* Mg3CdN2I2 [Cmm2]: PW91 computed Eg (direct) 1.117 eV
* AgMn₂InTe₄ [I4̄2m]: MACE-MPA-0 (machine-learned potential) ΔHf -0.25 eV atom⁻¹
* ordered Hf₀.₂₅Zr₀.₇₅O₂ [C2/m], at 8 gigapascals: DFT-LDA (remark: doubtful) hole conductivity effective mass (directional harmonic mean) 0.698 mₑ
* ZrCo₆Ge₃Si₃ [P6̄m2], -0.8% [11̄00] uniaxial strain: r²SCAN cell volume per atom 12.3 Å3/atom
* C40 TaGe₂, +2.25% biaxial strain parallel to (0001): CHGNet 0.3.0 (machine-learned potential) E_strain 9.399 meV atom⁻¹, avg. in-plane stress (+ = tension) 3.701 GPa
* ordered W₀.₄Mo₀.₆ [Fmmm]: PET-MAD-S 1.6 (machine-learned potential) cell volume per atom 15.9 Å3/atom
* Cu₂S [P4₃2₁2], +1% [110] uniaxial strain: GGA-PBEsol minimum optical phonon frequency ω_min at the Γ point (imaginary modes negative) 53.67 cm⁻¹
* Hf₂ZrS₆ [C2/m], +0.5% biaxial strain parallel to (001): DFT-LDA (remark: doubtful) effective mass of electrons 0.56 mₑ
* SnPt₂S₆ [P3̄1m], -2% biaxial strain parallel to (0001): GLLB-SC (remark: doubtful) effective mass of electrons 0.66 mₑ
* LiCuGa₂S₄ [Aem2]: GGA-PBEsol ρ 3.701 g/cc, a 7.596 Å, unit cell dimension b 7.521 Å
* FeCoPdNi [Pmmm], +3% strain along [010], no Poisson relaxation: EAM (force field) E_strain 6.298 meV atom⁻¹, uniaxial stress (tension positive) 5.399 GPa
* AlSb [F-43m], -1.6% uniaxial strain along [110]: PET-MAD-S 1.6 (machine-learned potential) (remark: without LO-TO splitting) highest-frequency Γ mode without LO–TO splitting 308 cm⁻¹; vs experiment: unstrained AlSb (F-43m): highest zone-centre phonon = 319 cm⁻¹ (infrared reststrahlen reflectivity)
* ordered Ga₀.₅Al₀.₅P [P4̄m2], at 4.5 gigapascals: r²SCAN minimum optical phonon frequency ω_min at the Γ point (imaginary modes negative) 123.6 cm⁻¹
* ordered Cd₀.₂₅Zn₀.₇₅Se₀.₇₅Te₀.₂₅ [Cm], -1.2% [010] uniaxial strain: PW91 computed Eg (direct) 0.313 eV
* PbSiGe₂ [P2]: DFT-LDA DOS within ~0.2 eV of EF 0.443 states/eV per atom, average band velocity magnitude at EF 9.489 10⁵ m/s
* CuInW₂O₈ [C2/c]: WC computed electronic band gap 0.73 eV
* HfVSi₂ [Pmmm]: GGA-PBE DOS within ~0.2 eV of EF 0.708 states/eV per atom
* Sr₂PdZnSi₆ [Cm], at 20 gigapascals: GGA-PBEsol computed electronic band gap 0.00 eV
* L12 Pd₃Au [Pm3̄m], -1% biaxial strain parallel to (110): GGA-PBEsol DOS within ~0.2 eV of EF 1.266 states/eV per atom, E_strain 2.644 meV atom⁻¹, avg. in-plane stress (+ = tension) -2.649 GPa
* ordered In₀.₅Ga₀.₅N [P3m1], -3% [112̄0] uniaxial strain: GFN1-xTB (tight binding) cell volume per atom 14.8 Å3/atom
* ordered Mg₀.₅Cd₀.₂₅Zn₀.₂₅Se [P4/mmm]: RPBE (remark: doubtful: it includes the strain energy of another functional's geometry) ΔHf -0.74 eV atom⁻¹
* ordered CdS₀.₂Se₀.₄Te₀.₄ [R3m]: PET-OMAD-S (machine-learned potential) bulk elastic modulus 47 GPa
* ordered Si₀.₅Ge₀.₅ [Imm2]: GGA-PBE a 3.962 Å, unit cell dimension b 3.966 Å, lattice constant c 16.76 Å, ρ 3.811 g/cc, mean distance to the closest neighbouring atom 2.410 Å
* Mg3CoAl9Si5 [P-62m]: GGA-PBE cell volume per atom 16.6 Å3/atom